Simulation summary

crystal; space group; case; method; atomic volume [Å^3/atom]; experimental value
monoclinic TiLuO3; Cc; -; r²SCAN+U; 12.0; -
monoclinic P2O5; C2/c; -; r²SCAN; 12.6; P2O5 (Pnma): volume = 11.50 Å³/atom (233 K, diffraction)
CaNiAl2; Cmcm; -; r²SCAN; 18.6; -
tetragonal Ta2MgN4; I-42d; -; B3LYP; 12.5; -
MnCo3Al2; P4/mmm; -; r²SCAN; 11.5; -
β′-Mo3Gd2O12; -; -; r²SCAN; 17.1; volume = 17.03 Å³/atom (diffraction)
triclinic BaGeO2; P-1; -; r²SCAN; 18.5; -
monoclinic WZrO4; P21/c; -; r²SCAN; 11.5; -
LaSc3O6; Pbcm; no spin; r²SCAN+rVV10; 12.6; -
orthorhombic SnTi2O4; Cmmm; -; r²SCAN+U+rVV10; 13.0; -
orthorhombic MoMn2O6; Pbcn; -; r²SCAN; 10.4; -
trigonal Zr2Hf6C; P-3m1; no spin; r²SCAN; 20.6; -
monoclinic IrSr2SiSe6; P21; -; r²SCAN; 26.4; -
La2ZnRhSe6; P1; no spin; r²SCAN+rVV10; 23.8; -
triclinic WAlO4; P-1; -; r²SCAN+U; 9.8; WAlO4 (C2/m): volume = 9.78 Å³/atom (diffraction)
triclinic InWCa3As5; P-1; -; r²SCAN; 24.6; -
monoclinic RhPt3O5; Pm; -; r²SCAN; 12.4; -
cubic WHf3N6; Ia-3; -; r²SCAN; 12.2; -
Sr2YAlO5; Pbcm; -; r²SCAN; 13.5; -
monoclinic Fe3MnBi4O12; Cc; -; r²SCAN; 12.4; -
orthorhombic CuMn3Po4; Pccm; -; r²SCAN; 30.6; -
tetragonal AuFeV; P4/nmm; -; GGA-PBEsol; 13.6; -
CrTe; Fm-3m; -; r²SCAN; 23.6; CrTe (P63/mmc): volume = 21.31 Å³/atom (diffraction)
monoclinic VRu2O6; P21/c; no spin; r²SCAN+U; 10.1; -